| formula | symmetry | case | experiment | theory | result |
|---|---|---|---|---|---|
| AgCu2Al | Pm, monoclinic | - | - | PET-OMAD-S (machine-learned potential) | volume 14 Å³ per atom |
| C4H8N2O3 | P21, monoclinic | external pressure of 3 GPa | C4H8N2O3 (P21) at ambient pressure: optical gap = 4.95 eV (powder, 300 K, optical absorption onset) | evGW@r2SCAN | calculated band gap 8.2 eV |
| C13H12N2O2 | P-1, triclinic | - | - | DSH | calculated band gap 5.3 eV |
| Fe2Pt2PdNi2 | C2/m, monoclinic | - | - | r2SCAN | density of states within about 0.2 eV of the Fermi level 0.745 states/eV per atom; spin polarisation near the Fermi level -66.27 %; largest spin moment on one atom 3.152 μB |
| Ga2Al8P4Sb5As | C2, monoclinic | (001) in-plane biaxial strain of +1% | - | PBEsol | hole mass (harmonic mean over directions) 0.195 m_e; energy relative to the unstrained cell 1.454 meV/atom; mean in-plane stress, positive in tension 0.958 GPa |
| Sr4Ca4Mg3Ag | P1 | at 2 GPa | - | r2SCAN | calculated band gap 0.0 eV |
| C5H8Te3 | C2/c, monoclinic | - | - | DD-r2SCANH | calculated band gap 2.2 eV |
| Pb4CdS2Se3 | R-3m, rhombohedral | - | - | r2SCAN+SOC | hole mass (harmonic mean over directions) 0.136 m_e |
| TiTaCo4Ir2 | Pmm2, orthorhombic | - | - | PBEsol | magnetic moment 0.1 μB per atom |
| In3GaAs2Sb2 | Amm2, orthorhombic | (010) in-plane biaxial strain of -1% | - | N12 | volume 29 Å³ per atom |
| Ag4Fe2Sn2Se7S | Pm | - | - | r2SCAN | lattice constant a 6.883 Å; lattice constant b 8.192 Å; lattice constant c 7.332 Å; density 5.484 g/cm³; mean distance to the nearest neighbour 2.465 Å; β of the conventional cell 90.44 ° |
| Mg3SnSi2O8 | C2/m, monoclinic | - | - | PBEsol | median energy of the optical transitions 8.142 eV; hole mass (harmonic mean over directions) 2.340 m_e |
| LaPdSi2 | Cmcm, orthorhombic | - | - | r2SCAN | calculated band gap 0.0 eV |
| Nb7Ru | I4/mmm | - | - | r2SCAN+SOC | density of states within about 0.2 eV of the Fermi level 0.801 states/eV per atom |
| Sn4Ge2S3Te3 | P2/m | - | - | vdW-DF3-opt2 | formation energy -0.3 eV per atom |
| C10H4N2S2 | P-1, triclinic | (010) in-plane biaxial strain of -0.5% | - | LDA | calculated band gap 1.9 eV |
| WTeO6 | Cmmm, orthorhombic | (100) in-plane biaxial strain of +0.8% | - | PET-MAD-S 1.6 (machine-learned potential) | volume 15 Å³ per atom |
| chalcopyrite copper aluminium disulphide | - | under +6.75% shear between [100] and [001] | unstrained CuAlS2 (chalcopyrite, I-42d): band gap = 3.49 eV (300 K, direct, electroreflectance) | sX-LDA | calculated band gap 3.1 eV |
| half-Heusler titanium nickel stannide | F-43m, cubic | - | - | HSE06 | calculated band gap 0.6 eV |
| WCu4 | I4/m, tetragonal | - | - | PET-OMat-S (machine-learned potential) | lowest optical phonon at the zone centre (negative if imaginary) 128.8 cm⁻¹ |
| Cu3Au-type ScIr3 | - | external pressure of 2 GPa | - | PBEsol | bulk modulus 284 GPa |
| Zr4HfMoN6 | C2/m, monoclinic | - | - | HSE06 | calculated band gap 0.0 eV |
| Ta2MoO8 | Cmm2, orthorhombic | - | - | B3LYP | calculated band gap 2.8 eV |
| CoGa2 | Fddd | - | - | r2SCAN | volume 14 Å³ per atom |
| TiMnRhGe | F-43m, cubic | - | - | HSE06 | calculated band gap 1.0 eV |
| Cu4As6N12O | I-43m, cubic | external pressure of 12 GPa | - | r2SCAN | calculated band gap 0.0 eV |
| CoPtNi2 | I-4m2, tetragonal | - | - | TM | calculated band gap 0.0 eV |
| GeNiSi | Pnma, orthorhombic | - | - | LDA | density of states within about 0.4 eV of the Fermi level 0.319 states/eV per atom |
| Mg4Zn4S7Se | P3m1, trigonal | (10-10) in-plane biaxial strain of -3% | - | r2SCAN | volume 21 Å³ per atom |
| Y8Pd | P-62m | - | - | SevenNet-l3i5 (machine-learned potential) | bulk modulus 44 GPa |
| Fe3RhPt2 | P3m1, trigonal | - | - | MACE-MPA-0 (machine-learned potential) | elastic constant C44 31.19 GPa; Poisson's ratio (Hill average) 0.364; longitudinal speed of sound in a polycrystal 4.280 km/s; transverse speed of sound in a polycrystal 1.978 km/s; elastic Debye temperature 276.3 K |
| RhNi7 | Fm-3m, cubic | - | - | PBEsol | bulk modulus 230 GPa |